First-principles data

Compound & Space group & Case & Method & Remark & Result & experimental value \\
\hline
LuPdPb & F-43m, No. 216 & (110) facet & r²SCAN+rVV10 & - & specific surface energy 1.32 J m-2 & - \\
Ag3Mo2O8 & P-1, No. 2 & - & DFT (r2SCAN) & - & formation energy ΔE_cp relative to the most competing phases 17 meV/atom & - \\
CoTiS2 & P-3m1, No. 164 & - & DFT (r2SCAN) & - & formation energy from the elements -1.03 eV per atom & - \\
Na2BeO2 & P21/c, No. 14 & - & DFT (r2SCAN) & - & calculated band-gap energy 3.51 eV & - \\
Co4Zn & P3m1, No. 156 & - & DFT (r2SCAN) & - & volume per atom 11.2 Å³/atom & - \\
surface of H3CO–Si–Si–CH3 dimers strained by +1% & - & - & VASP (PBE, initial state) & - & shift in 2p binding energy of the Si atom on the right 0.04 eV & - \\
ZnIn2TeS3 & P2/m & (001) surface & r²SCAN+rVV10 & - & electron affinity (semilocal DFT) 4.58 eV; semilocal IP 5.92 eV & - \\
platinum over an initial layer of ruthenium on BO2-terminated BaZrO3 strained by −0.5% with calcium and titanium incorporated at the dielectric surface & - & - & PBEsol slabs in finite fields & - & capacitor EOT 1.08 angstrom & - \\
La6WO12 & R-3, No. 148 & - & DFT (r2SCAN) & - & density 6.59 g/cm^3; formation energy ΔE_cp relative to the most competing phases -14 meV/atom; E_coh per atom 6.96 eV per atom & - \\
LaIr3B2 & C2/m, No. 12 & (20-1) facet & DFT (r2SCAN) & - & vacuum work function 3.90 eV & - \\
GaAs with Ge impurities at 10^18.5 cm⁻³, grown at 480 °C under conditions corresponding to 0.8 on a scale from anion-poor (0) to anion-rich (1) & - & - & VASP (PBEsol with hybrid band edges) & an upper limit & log₁₀ of the hole density in cm⁻³ 0.0000 & - \\
TiCl2F2 & I4/mmm, No. 139 & - & G₀W₀@r²SCAN & - & calculated G₀W₀ gap 3.75 eV & - \\
Si with 1 As and 1 C added and 3 host atom(s) removed (configuration 393458) & - & - & DFT (r2SCAN) & - & energy relative to the initial configuration -0.83 eV & - \\
Nb2OsB2 & P4/mnc, No. 128 & (101) facet & DFT (r2SCAN) & - & vacuum work function 4.46 eV & - \\
KBeP & P4/nmm, No. 129 & - & r²SCAN+rVV10 & - & volume per atom 19.2 Å³/atom & - \\
Gd2PtAl6Ge4 & R-3m, No. 166 & H interstitial & DFT (r2SCAN) & - & H binding energy (one added atom) -0.53 eV; ΔV on adding one H atom 4.0 Å3; net spin moment change of the simulation cell after inserting one hydrogen atom -0.39 μB & - \\
Cu2Al2SeS3 & Pm & (100) surface & band alignment in G0W0 (on r²SCAN's bands) & - & G0W0 ionization potential 5.52 eV; EA (G0W0) 3.22 eV & - \\
Ac2Sn2O7 & Imma & - & DFT (r2SCAN) & - & calculated smallest valence-to-conduction band separation at the same k-point 2.82 eV & - \\
CrVSe2Cl2 & Pmm2 & - & r²SCAN+rVV10 & the magnetic order is undecided & maximum magnetic moment on an individual atom 2.85 μB; saturation magnetization 0.45 T; absolute spin polarisation at the Fermi level 95 %; min(E_non-FM) − E_FM 1 meV per magnetic atom & - \\
NiO2 & Pnnm, No. 58 & - & DFT (r2SCAN) & - & magnetization M 0.00 Bohr magnetons per atom & - \\
CdI2-type GeI2 & P-3m1 & - & DD-RSH-CAM & - & calculated fundamental gap at the DD-RSH-CAM level 2.67 eV & band gap = 2.59 eV (optical measurement) \\
FeAlB & Cmcm, No. 63 & - & DFT (r2SCAN) & - & calculated band-gap energy 0.00 eV & - \\
BaSi & Cmcm, No. 63 & - & DFT (PBE) & - & density 4.35 g/cm^3; E_coh per atom 3.67 eV per atom; total density of states (TDOS) at E_F 0.32 per eV per atom & density = 4.433 g/cm³ (X-ray) \\
NaLaS2 & R-3m, No. 166 & - & DFT (PBEsol) & - & volume per atom 24.8 Å³/atom & - \\